DFT results

Calculations on the orthorhombic NiCu₅ (010) surface (No. 65) (15.9 Å film) with DFT-PBEsol yield a surface formation energy of 1.82 J m⁻².
With DFT-PBE, we obtain for a (001) surface slab of YSb (yttrium antimonide) (about 12 Å thick) a density of states within about 0.2 eV of the Fermi energy of 0.139 states/eV per atom.
Calculations on the As_Se defect (next to 3 Nb) in hexagonal NbWSe₄ (No. 187) (1 in 16) with PBE+D3(BJ) yield a ΔE_sub of 1.64 eV.
Calculations on orthorhombic BaZnF₄ (barium zinc fluoride) (No. 36) with PBE0@PBE yield a computed bandgap of 8.01 eV.
Calculations on TaSiC2 (P3m1) with PET-OMAD-S (machine-learned potential) yield a modulus of rigidity (Hill average) of 82.40 GPa, a Young's modulus (Voigt–Reuss–Hill average) of 218.3 GPa, a single-crystal elastic constant C11 of 353.3 GPa, a single-crystal elastic constant C12 of 114.4 GPa, a single-crystal elastic constant C13 of 139.5 GPa and a single-crystal elastic constant C33 of 380.9 GPa.
Calculations on the neutral Va_W defect in trigonal ordered W₀.₂₅Mo₀.₇₅N (No. 164) (32-atom cell, from the pure elements) with PET-OMat-S (machine-learned potential) yield a defect formation energy of -0.67 eV.
Calculations on an ultrathin sheet of orthorhombic PbSe (lead selenide) (No. 63) (2 layers) with rev-vdW-DF2 yield a cleavage energy E_cl of 0.45 J m⁻².
As measured, SiO2 (C2221) has a volume of 15.08 Å³/atom (diffraction). Calculations on orthorhombic tridymite (silica) (No. 20) with DFT-PBE yield a volume per atom of 15.7 Å³ per atom.
When HfSiO4 (amorphous) is measured, the band gap is 6.0 eV. Calculations on monoclinic HfSiO₄ (hafnium silicate) (No. 14) with HSE06@PBE yield a computed bandgap of 5.00 eV.
Calculations on orthorhombic NiPdGe₂ (No. 31) with DFT-PBE yield an incompressibility of 122 GPa.
With DFT-PBEsol, we obtain for the As_Si defect (next to 2 Ni, 3 Si and 4 Ta) in monoclinic Ta₃NiSi₄ (No. 6) (12.5% As) a unit-cell parameter a of 4.918 Å, a unit-cell parameter b of 3.775 Å, a c lattice constant of 6.408 Å, a mean distance between the dopant and its 9 nearest neighbours of 2.590 Å and a change in average atomic volume of 1.477 %.
Calculations on the orthorhombic WMoN (110) surface (No. 74) (7.4 Å film) with revPBE (remark: doubtful: it includes the strain energy of another functional's geometry) yield a surface formation energy of 2.45 J m⁻².
With DFT (LDA), we obtain for the trigonal NiCuSb₂ (112̄0) surface (No. 164) (4.0 Å film) (remark: doubtful: it includes the strain energy of another functional's geometry) a surface formation energy of 0.92 J m⁻².
As measured, bulk InBr (Cmcm) has a smallest direct gap of 2.33 eV (2 K, polarised reflection). Calculations on an ultrathin sheet of orthorhombic InBr (indium(I) bromide) (No. 63) (2 layers) with SCAN yield a computed smallest valence-to-conduction band gap at the same k-point of 1.988 eV.
With DFT-PBE, we obtain for the (010) surface of TiSi (Cmmm) (8.3 Å film) (remark: doubtful: it includes the strain energy of another functional's geometry) a surface formation energy of 1.13 J m⁻².
Calculations on the (100) face of cotunnite (lead chloride) (7.5 Å film) with DFT-PBEsol yield a mean distance to the closest neighbouring atom of 2.735 Å, a film thickness measured between the outermost atomic centers of 6.805 Å and a minimum distance between any two atoms of 2.630 Å.